- Y$_{7}$NbPd$_{40}$Sn$_{8}$ intermetallic in I4/mmm: DFT (r2SCAN) shear modulus 51 GPa, elastic modulus 137 GPa
- BaGa$_{2}$SiSe$_{6}$ in P1: r²SCAN+rVV10 shear modulus 17 GPa, elastic modulus 45 GPa
- Ba2HoCl7 in P21/c, #14: DFT (r2SCAN) shear modulus 15 GPa, elastic modulus 39 GPa
- titanium tantalum carbide Ti$_{4}$TaC$_{4}$ in C2/m: DFT (r2SCAN) shear modulus 165 GPa, elastic modulus 398 GPa
- LiZn$_{2}$Ga intermetallic in Fm$\bar{3}$m: DFT (r2SCAN) shear modulus 18 GPa, elastic modulus 49 GPa
- ThZn$_{3}$Ga intermetallic in I4mm: DFT (r2SCAN) shear modulus 58 GPa, elastic modulus 146 GPa
- Cs2LiRuI6 in P-3m1: r²SCAN+rVV10 shear modulus 6 GPa, elastic modulus 16 GPa
- K2Mn3F8 in C2/m: r²SCAN+U shear modulus 14 GPa, elastic modulus 37 GPa
- cubic TiS$_{2}$: DFT (r2SCAN) shear modulus 34 GPa, elastic modulus 85 GPa
- yttrium gallium selenide Y$_{4}$GaSe$_{3}$ in Pm$\bar{3}$m: r²SCAN+rVV10 shear modulus 49 GPa, elastic modulus 121 GPa
- PaPt3 in P63/mmc: DFT (r2SCAN) shear modulus 62 GPa, elastic modulus 169 GPa
- BaAg2Ge2 in I4/mmm: r²SCAN+rVV10 shear modulus 37 GPa, elastic modulus 95 GPa
- Y3AgN in Cmcm, #63: DFT (r2SCAN) shear modulus 36 GPa, elastic modulus 95 GPa
- Ca7Ga3N2 in Cmmm: r²SCAN+rVV10 shear modulus 37 GPa, elastic modulus 88 GPa
- HfPtZn intermetallic in Pnma: DFT-PBEsol shear modulus 29 GPa, elastic modulus 81 GPa
- BaSiN$_{2}$ in Cmce: DFT (r2SCAN) shear modulus 41 GPa, elastic modulus 108 GPa
- TmPt$_{7}$ intermetallic in Fm$\bar{3}$m: DFT (r2SCAN) shear modulus 64 GPa, elastic modulus 175 GPa
- c-Zr$_{3}$N$_{4}$: DFT (r2SCAN) shear modulus 110 GPa, elastic modulus 278 GPa [measured: Zr3N4 (Pnma): Young's modulus = 171.5 GPa (film, mean of five paired hardness and modulus readings)]
- CaCuIn5 in P4/mmm: DFT (r2SCAN) shear modulus 15 GPa, elastic modulus 41 GPa
- antiperovskite Sr$_{3}$SnO: DFT (r2SCAN) shear modulus 40 GPa, elastic modulus 95 GPa
- Ca$_{4}$AuZn$_{3}$ intermetallic in P4/mmm: DFT (r2SCAN) shear modulus 24 GPa, elastic modulus 60 GPa
- LiBa$_{4}$Sb$_{3}$O$_{12}$ in Im$\bar{3}$m: DFT (r2SCAN) shear modulus 79 GPa, elastic modulus 195 GPa
- lithium bismuth bromide LiBiBr$_{4}$ in C2/m: r²SCAN+rVV10 shear modulus 9 GPa, elastic modulus 22 GPa
- ZnBeGe$_{2}$N$_{4}$ in I$\bar{4}$: r²SCAN+rVV10 shear modulus 124 GPa, elastic modulus 309 GPa